Simulation summary

## Sr2Ca2SiGe (Pmn21)
HSE06@PBE results
theoretical band-gap energy: 0.85 eV

## SnSi3O8 (P2/m)
PBE+D3(BJ) results
theoretical band-gap energy: 2.52 eV

## NbW3S8 (Pm)
DFT-LDA results
theoretical band-gap energy: 0.00 eV

## AgAl (R-3m)
GGA-PBEsol results
theoretical band-gap energy: 0.00 eV

## YSc3GaN5 (P1)
GGA-PBE results
theoretical band-gap energy: 0.45 eV

## α-quartz SiO2 (P3221), (0001) facet, 5.5 Å thick film
WC results
theoretical band-gap energy: 3.78 eV
measured: bulk SiO2 (quartz, P3121): band gap = 9.0 eV (approximate)

## CdZnF4 (Cmmm)
PBE0@PBE results
theoretical band-gap energy: 6.15 eV

## α-quartz GeO2 (P3221)
HSE06@PBE results
theoretical band-gap energy: 5.05 eV
measured: band gap = 6.6 eV (hexagonal, quartz type)

## Ta2V (Fmmm), (001) facet, 19.9 Å thick film
GGA-PBE results
theoretical band-gap energy: 0.00 eV

## orthorhombic GeS (Pnma), sheet, 3 layers
PW91 results
theoretical band-gap energy: 1.41 eV
measured: GeS (Pnma): band gap = 1.6 eV (nanostructure, 60 layers, absorption edge)

## CrNbO4 (I-4m2)
r²SCAN results
theoretical band-gap energy: 0.47 eV
measured: CrNbO4 (alloy, P42/mnm): band gap = 2.39 eV (UV-vis diffuse reflectance)

## WSSe (R3m), 2D slab, 3-layer
GGA-PBE results
theoretical band-gap energy: 0.51 eV
measured: WSSe (R3m): optical gap = 1.84 eV (film, 1 layer, photoluminescence band centre)

## MgCdZn2O4 (P3m1)
HSE results
theoretical band-gap energy: 2.00 eV

## TiVO4 (Cmmm), (010) facet, 6.6 Å thick film
vdW-DF2 results
remark: doubtful: the gap is so narrow that the bands may be crossed or inverted
theoretical band-gap energy: 0.14 eV

## InGa2As2Sb (P3m1)
HSE06+D3(BJ) results
theoretical band-gap energy: 0.00 eV

## β-BiF3, (001) facet, 7.6 Å thick film
HSE results
theoretical band-gap energy: 5.73 eV

## ZrReSi (P-62m)
GGA-PBEsol results
theoretical band-gap energy: 0.00 eV

## polar orthorhombic ZrO2, (100) facet, 7.9 Å thick film
GGA-PBE results
remark: doubtful: the cells may differ in a second way, such as a distortion that only some of them made, so their differences needn't come from the stated change
theoretical band-gap energy: 3.66 eV
measured: bulk ZrO2 (phase not stated): band gap = 5.7 eV (approximate)

## Cd3S2Se (P3m1), (11-20) facet, 6.4 Å thick film
HSE results
theoretical band-gap energy: 2.59 eV

## thortveitite-type In2Ge2O7 (C2/m)
PBEsol+D3(BJ) results
theoretical band-gap energy: 1.80 eV
measured: band gap = 4.43 eV

## MgZnSc3AlO8 (R3m)
GGA-PBEsol results
theoretical band-gap energy: 3.77 eV

## NaFeAs, (100) thin film, approximately 14 Å thick, indexed in the unit cell of the ordered structure
DFT-LDA results
remark: doubtful
theoretical band-gap energy: 0.00 eV

## Sc2CSe (R3m), (11-20) facet, 11.4 Å thick film
PBE0 results
theoretical band-gap energy: 2.53 eV

## monoclinic Ga2O3
PBE+D3 results
theoretical band-gap energy: 1.97 eV
measured: band gap = 4.8 eV (β, 298 K)